Computed values

## stannic oxide (SnO₂) (space group Pbca)
DFT-r2SCAN results
remark: without LO-TO splitting
maximum zone-center phonon frequency (no LO-TO splitting): 766 cm^-1
lab value: SnO2 (rutile, P42/mnm): highest zone-centre phonon = 779.5 cm⁻¹ (powder, 80 K, Raman spectroscopy)